First-principles data

When Cs3(OH)3·2H2O in Cm is calculated with r²SCAN+rVV10, the volume is 14 Å3/atom.
We ran r2SCAN on Ra3Tm4O9 in No. 148 and found that its volume is 17 Å3/atom.
When P4S5 in No. 1 is calculated with r²SCAN+D4, the volume is 27 Å3/atom. Measurements on P4S5 (P21/m) find a volume of 23.20 Å³/atom (diffraction).
We ran r²SCAN+rVV10 on SbSeI in No. 62 and found that its volume is 32 Å3/atom. In the lab, it shows a volume of 31.15 Å³/atom (diffraction).
When NaLaS2 in No. 186 is calculated with r²SCAN+rVV10, the volume is 26 Å3/atom.
We ran rev-vdW-DF2 on SiH2BrF in No. 36 and found that its volume is 19 Å3/atom.
When Sc3Hf2AuGa3 in No. 193 is calculated with r2SCAN, the volume is 20 Å3/atom.
We ran r2SCAN on Fe3CoB2 in Fmm2 and found that its volume is 9 Å3/atom.